First-principles data

1. LiAg [P4/mmm]: GGA-PBEsol V/N 15 Å3/atom; vs experiment: LiAg (Pm-3m): volume 15.90 Å³/atom (diffraction)